Calculated properties

[r²SCAN+U] KBaCuO3 (space group Pbca): shear modulus = 19 GPa, modulus of elasticity = 52 GPa
[r2SCAN] monoclinic HfO2 (space group C2/m, No. 12): shear modulus = 56 GPa, modulus of elasticity = 151 GPa [experiment: HfO2 (P21/c): shear modulus = 109.2 GPa (powder, sonic resonance at room temperature); HfO2 (monoclinic, P21/c): Young's modulus = 240 GPa (298 K)]
[r2SCAN] hexagonal TiW3N6 (space group P63/mcm, No. 193): shear modulus = 141 GPa, modulus of elasticity = 353 GPa
[r2SCAN] monoclinic K2CoPt2S4 (space group C2/m, No. 12): shear modulus = 10 GPa, modulus of elasticity = 27 GPa
[r2SCAN] rhombohedral La2NiOs3 (space group R-3m, No. 166): shear modulus = 34 GPa, modulus of elasticity = 94 GPa
[r²SCAN+rVV10] monoclinic Cs2HgSiTe4 (space group C2/c, No. 15): shear modulus = 5 GPa, modulus of elasticity = 14 GPa
[r2SCAN] trigonal Ti4P3S (space group P-3m1, No. 164): shear modulus = 99.6 GPa, modulus of elasticity = 243 GPa
[r2SCAN] cubic CaNi8F24 (space group Pm-3, No. 200): shear modulus = 44 GPa, modulus of elasticity = 107 GPa